Computed values

DFT (LDA) gives trigonal Cd5HgS2Se4 (P3m1, #156) (+1.6% isotropic strain within the (0001) plane) an elastic strain energy of 3.859 meV atom⁻¹ and an average in-plane stress (σ_xx + σ_yy)/2 (tensile > 0) of 1.459 GPa.
DFT-PBEsol predicts that trigonal CsKHfF6 (P3m1, #156) has a unit cell dimension a of 6.167 Å, a unit-cell parameter c of 4.848 Å, a volumetric mass density of 4.830 g/cm^3, an avg. NN distance r_NN of 2.192 Å, a d_min(Cs–first shell) of 3.003 Å and a maximum first-shell bond length around cesium of 3.167 Å.
DFT-PBE gives trigonal GeBiSb3Te7 (P3m1, #156) (remark: doubtful: it includes the strain energy of another functional's geometry) a formation energy from the elements of -0.1 eV/atom.
DFT (LDA) gives AlB5N3P3 (Amm2) a calculated energy gap of 0.4 eV.
rSCAN predicts that orthorhombic BaSn (Cmcm, #63) (remark: doubtful: it includes the strain energy of another functional's geometry) has a formation energy from the elements of -0.8 eV/atom.
PBE+rVV10L predicts that cubic TiMoCo4 (F-43m, #216) has a mean density of states in a window of roughly ±0.2 eV centred on E_F of 1.753 states/eV per atom.
PBE+U predicts that Mo4Mn2TlO17 (P-3m1) has a unit cell dimension a of 5.465 Å and a unit-cell parameter c of 14.38 Å.
revTPSS predicts that monoclinic MnSiCO (Cm, #8) (+1.5% isotropic strain within the (001) plane) has an electron effective mass of 1.18 m_e.
LDA (VWN) gives a 2D slab of BiSbTe3 a calculated smallest valence-to-conduction band gap at the same k-point of 0.995 eV.
optB88-vdW predicts that a 2D slab of TaSe2 (remark: without LO-TO splitting) has a maximum zone-center phonon frequency (no LO-TO splitting) of 251 cm⁻¹.
GFN1-xTB (tight binding) predicts that CuAu-ordered Ga2PAs (P-4m2, #115) (-1% isotropic strain within the (100) plane) has a cell volume per atom of 23 Å³/atom.
DFT-PBEsol gives orthorhombic PtRh2Ni3Al6 (Pmm2, #25) (+3% isotropic strain within the (100) plane) a mean density of states in a window of roughly ±0.4 eV centred on E_F of 0.407 states/eV per atom, an elastic strain energy of 16.29 meV atom⁻¹ and an average in-plane stress (σ_xx + σ_yy)/2 (tensile > 0) of 7.203 GPa.
PET-OMat-S (machine-learned potential) gives rhombohedral Ti2Mo2C3 (R3m, #160) (+1% isotropic strain within the (0001) plane) a cell volume per atom of 12 Å³/atom.
DFT-PBEsol predicts that trigonal LaFeO3 (P-3m1, #164) has a largest local spin magnetic moment μ_spin of 3.908 μ_B. Measurements on LaFeO3 (Pnma) find an ordered moment of 4 μB (for Fe, 290 K, neutron powder diffraction).
DFT (LDA) gives LiCdH2 (P4/mmm) (at 5 GPa) a mean density of states in a window of roughly ±0.2 eV centred on E_F of 0.152 states/eV per atom and an average electron speed at the Fermi level of 10.04 10⁵ m/s.
DFT-PBEsol gives cubic Ge3N4 (I-43d, #220) (uniaxial strain ε = +2.4% along [110]) an elastic strain energy of 5.406 meV atom⁻¹ and an axial stress under uniaxial loading (tensile positive) of 6.569 GPa.
DFT-PBE gives trigonal BaK2S2 (P-3m1, #164) an electron effective mass of 0.33 m_e.
DFT-PBEsol gives monoclinic Pt3PdGe2Si2 (Pm, #6) (+1.6% axial strain along [001] at fixed cross-section) a mean density of states in a window of roughly ±0.2 eV centred on E_F of 0.258 states/eV per atom, an elastic strain energy of 2.776 meV atom⁻¹ and an axial stress under uniaxial loading (tensile positive) of 3.812 GPa.
LAK gives cubic Mg3Ag2Te4 (P-43m, #215) a compression modulus of 37 GPa.
MACE-MPA-0+D3(BJ) (machine-learned potential) predicts that monoclinic InCu7O4 (C2/m, #12) has a formation energy from the elements of -0.4 eV/atom.
PBE+D3(BJ) predicts that HgTe (P3221) (remark: doubtful) has a harmonic average of the effective mass of holes over crystal directions of 0.976 m_e. In experiments on HgTe (F-43m), the hole mass is 0.5 m_e.
DFT-PBEsol predicts that rhombohedral CdTiN2 (R-3m, #166) has an electron effective mass of 1.19 m_e.
r²SCAN+SOC predicts that a sheet of WSSe has a formation energy from the elements of -0.7 eV/atom.
DFT (LDA) gives rhombohedral CoPSe3 (R-3, #148) a cell volume per atom of 19 Å³/atom.
HSEsol gives tetragonal Pb2ZrTiO6 (I4mm, #107) (-1% isotropic strain within the (100) plane) a calculated smallest valence-to-conduction band gap at the same k-point of 3.929 eV.
HSE06@PBE gives γ-TaNO a calculated energy gap of 3.6 eV. When it is measured, the band gap is 2.03 eV (powder, optical).
WC gives a 2D slab of CdBi2S4 a VBM depth below vacuum of 6.2 eV.
PET-MAD-S 1.6 (machine-learned potential) predicts that tetragonal RuPdZnPb (P4mm, #99) (+1.6% biaxial strain in (001), no Poisson relaxation) has an elastic strain energy of 7.176 meV atom⁻¹ and an average in-plane stress (σ_xx + σ_yy)/2 (tensile > 0) of 4.274 GPa.
RPBE predicts that InAl11 (Amm2) has a calculated energy gap of 0.0 eV.
WC predicts that orthorhombic Ti3VO8 (Cmmm, #65) (+2.4% isotropic strain within the (001) plane) (remark: doubtful) has a mean density of states in a window of roughly ±0.4 eV centred on E_F of 0.292 states/eV per atom and a spin polarization around the Fermi energy of 82.29 %.
PET-OMat-S (machine-learned potential) gives trigonal Cd6SeS2Te3 (P31m, #157) a softest optical mode frequency at q = 0 (negative if unstable) of 31.10 cm⁻¹.
PET-OMAD-S (machine-learned potential) predicts that trigonal Ti2HfCN2 (P3m1, #156) (remark: without LO-TO splitting) has a maximum zone-center phonon frequency (no LO-TO splitting) of 676 cm⁻¹.